Computed values

With SCAN, we obtain for stannite Cu2ZnSnSe4 an E_f of -0.4 eV per atom. Experiment gives Cu2ZnSnSe4 (I-4) a formation enthalpy of -392 kJ/mol (calorimetry of direct synthesis from the elements). With PET-OMAD, harmonic, on a structure that the potential relaxed and DFT didn't, we obtain for diamond (C) a zone-centre transverse optical phonon frequency of 1279 1/cm and a zone-center LO phonon frequency of 1279 1/cm. When it is measured, the zone-centre TO phonon is 1330 cm⁻¹ (diamond, table mostly at 300 K) and the zone-centre LO phonon is 39.9 THz (diamond, 300 K, degenerate TO/LO mode, Raman spectroscopy). Calculations on CrOCl in Pmmn with B3LYP (remark: it relaxed far from the starting structure) yield a calculated lowest direct bandgap of 3.71 eV. As measured, CrOCl (Pmmn) has a band gap of 3.2 eV. With DFT (PBEsol), we obtain for gamma-Ge3N4 in Fd-3m a mean atomic volume of 10 Å^3/atom. With r²SCAN+rVV10, we obtain for ottemannite Sn2S3 a calculated energy gap of 0.8 eV. Measurements on it find a band gap of 1.15 eV (powder, optical measurement). Calculations on MnGa4 in Im-3m with RPBE yield a longitudinal sound velocity of 5.11 km/s, a transverse speed of sound of 3.11 km/s and a ΘD of 390 K. When it is measured, the Debye temperature is 389 K (cubic PtHg4 type, calorimetric, relaxation calorimetry). Calculations on eta-Ti4Ni2O with BLYP yield an elastic stiffness constant C33 of 244 GPa, an elastic stiffness constant C44 of 60.3 GPa and an elastic stiffness constant C66 of 60.3 GPa. With HSEsol, we obtain for α-Li3BO3 an ε(0) of 7. As measured, it has a static permittivity of 5 (ceramic, microwave frequency, sintered at 600 C).